DFT results

[r2SCAN] monoclinic As2CoLi3O8 (space group P2_1/c): computed gap between filled and empty bands at the mesh's k-points, which can be wider than the band gap (0 if under 0.1 eV) = 1.01 eV
[PBEsol] orthorhombic Br3CsPb (space group Amm2), +1.2% uniaxial deformation along [010]: volume = 40 Å³/atom; vs lab value: unstrained Br3CsPb (Pnma): volume 39.66 Å³/atom (293 K, diffraction)
[SevenNet-l3i5 (machine-learned potential)] orthorhombic Mo3Ta (space group Cmmm): volume = 16 Å³/atom
[MACE-MPA-0 (machine-learned potential)] HfTiGe2 (space group Pmma), +3.6% biaxial strain in the (001) plane (remark: doubtful): energy relative to the unstrained cell = 30.49 meV/atom, mean in-plane stress, positive in tension = 6.602 GPa